kesterite-type ZnCu₂GeSe₄, -3% biaxial strain parallel to (100) by LDA → mean atomic volume 20.2 A^3/atom [experimental value: unstrained ZnCu2GeSe4 (I-42m): volume 21.73 Å³/atom (diffraction)]
PbHgBa (C2/m) by PBEsol → mean atomic volume 31.9 A^3/atom